{"formula": "MnRhNiSn", "sg": "F-43m", "case": "at 5 GPa", "xc": "DFT-PBEsol", "a [Å]": 6.052, "crystallographic density D_x [g/cm^3]": 10.04, "mean nearest-neighbor separation [Å]": 2.621, "shortest Sn–neighbor distance in the first coordination shell [Å]": 2.621, "maximum distance from Sn to its first-shell neighbors [Å]": 2.621, "volume strain ε_V [%]": -2.607}
{"formula": "RuNi", "sg": "P4/mmm", "case": "[001], [100] shear strain component = +1.5%", "xc": "PET-OMAD-S (machine-learned potential)", "energy relative to the unstrained structure [meV atom⁻¹]": 1.480, "tangential stress [GPa]": 2.646}
{"formula": "CdCl2", "case": "nanosheet, +0.8% in-plane biaxial strain", "xc": "DFT-PBE", "remark": "without LO-TO splitting", "highest Γ-point phonon frequency [cm^-1]": 223}
{"formula": "InAl4P5", "sg": "R3m", "case": "ε = +1% along [0001], all other strain components zero", "xc": "GFN1-xTB (tight binding)", "energy relative to the unstrained structure [meV atom⁻¹]": 0.925, "uniaxial stress σ (positive in tension) [GPa]": 1.310}
{"formula": "NaBiTi2O6", "sg": "C2/m", "xc": "DFT-PBE", "shortest interatomic distance involving Bi [Å]": 2.328}
{"formula": "hexagonal close-packed Ir", "xc": "DFT-PBEsol", "mean density of states in a window of roughly ±0.2 eV centred on E_F [states/eV per atom]": 1.171, "average Fermi velocity [10⁵ m/s]": 5.361}
{"formula": "Ge6SSe2Te3", "sg": "C2", "case": "(001) in-plane biaxial strain of +1%, no out-of-plane cell relaxation", "xc": "optB88-vdW", "theoretical lowest direct bandgap [eV]": 0.231}
{"formula": "V2SeTe", "sg": "C2/m", "xc": "MACE-MPA-0 (machine-learned potential)", "volume [A^3/atom]": 18.9}
{"formula": "PdNiSi2", "sg": "P21/m", "case": "ε_biax = +1.5% in the (001) plane", "xc": "DFT-r2SCAN", "theoretical bandgap [eV]": 0.00}
{"formula": "TaCr2", "sg": "Fd-3m", "xc": "DFT (LDA)", "mean density of states in a window of roughly ±0.2 eV centred on E_F [states/eV per atom]": 1.014}
{"formula": "AgNiAl3", "sg": "P3m1", "xc": "revPBE", "mean density of states in a window of roughly ±0.2 eV centred on E_F [states/eV per atom]": 0.201}
{"formula": "CdHgSTe", "sg": "P3m1", "case": "ε_biax = +2% in the (0001) plane", "xc": "DFT-PBEsol", "ε_zz (z normal to the (0001) plane) [%]": -1.616}
{"formula": "CuAlO2", "sg": "P4/mmm", "xc": "PBE+D3(BJ)", "crystallographic density D_x [g/cm^3]": 4.848, "mean nearest-neighbor separation [Å]": 1.959, "a [Å]": 3.610, "⟨d⟩ from the Al site to its 4 NNs [Å]": 1.805, "observed": "CuAlO2 (rhombohedral, R-3m): density 5.104 g/cm³ (X-ray)"}
{"formula": "CuZnSn2O6", "sg": "R3", "case": "lattice parameters set to CdZnSn2O6 values", "xc": "DFT-PBE", "mean nearest-neighbor separation [Å]": 2.098, "⟨d⟩ from the Cu site to its 6 NNs [Å]": 2.238}
{"formula": "FePdAgIn", "sg": "F-43m", "case": "at 2 GPa", "xc": "CHGNet 0.3.0 (machine-learned potential)", "volume [A^3/atom]": 16.5}
{"formula": "Ta2WC3", "sg": "P-3m1", "xc": "PET-OMat-S (machine-learned potential)", "lowest optical phonon frequency at Γ (imaginary shown as negative) [cm^-1]": 69.65}
{"formula": "CoAgCu2", "sg": "P2", "xc": "MACE-MPA-0 (machine-learned potential)", "formation energy from the elements [eV per atom]": 0.25}
{"formula": "ZrAl5C6", "sg": "C2/m", "xc": "DFT-r2SCAN", "volume [A^3/atom]": 10.3}
{"formula": "InY2AlN4", "sg": "P3m1", "xc": "PBE+D2", "theoretical bandgap [eV]": 1.22}
{"formula": "Y2TaAsO8", "sg": "Cm", "case": "(100) in-plane biaxial strain of -3%, no out-of-plane cell relaxation", "xc": "DFT-HSE06", "theoretical lowest direct bandgap [eV]": 5.231}
{"formula": "Ba3HfZr2O9", "sg": "P4/mmm", "xc": "SevenNet-l3i5 (machine-learned potential)", "bulk modulus K [GPa]": 152}
{"formula": "In2Al2P3Bi", "sg": "Pm", "xc": "MACE-MPA-0 (machine-learned potential)", "lowest optical phonon frequency at Γ (imaginary shown as negative) [cm^-1]": 33.65}
{"formula": "MnWO4", "sg": "Cmmm", "case": "in the ferromagnetic phase", "xc": "DFT-PBEsol", "mean density of states in a window of roughly ±0.4 eV centred on E_F [states/eV per atom]": 0.365, "spin polarization near the Fermi level [%]": 24.60, "largest local spin magnetic moment μ_spin [μB]": 3.693, "observed": "MnWO4 (P2/c): ordered moment 4.6 μB (for Mn, at a low temperature, by neutron powder diffraction, on a polycrystal)"}
{"formula": "sphalerite (ZnS)", "case": "ε_biax = +2% in the (001) plane", "xc": "DFT-PBEsol", "mean clamped-ion dielectric constant": 6.096, "long-wavelength refractive index n_∞ averaged over polarisation directions": 2.469, "observed": "unstrained ZnS (F-43m): refractive index 2.26 (infrared ATR material); unstrained ZnS (zincblende, F-43m): electronic permittivity 5.14"}